Calculated properties

With DFT-PBEsol, we obtain for 10H-carborundum in P3m1 a volume per atom of 10.4 A^3/atom. When it is measured, the volume is 10.34 Å³/atom (diffraction).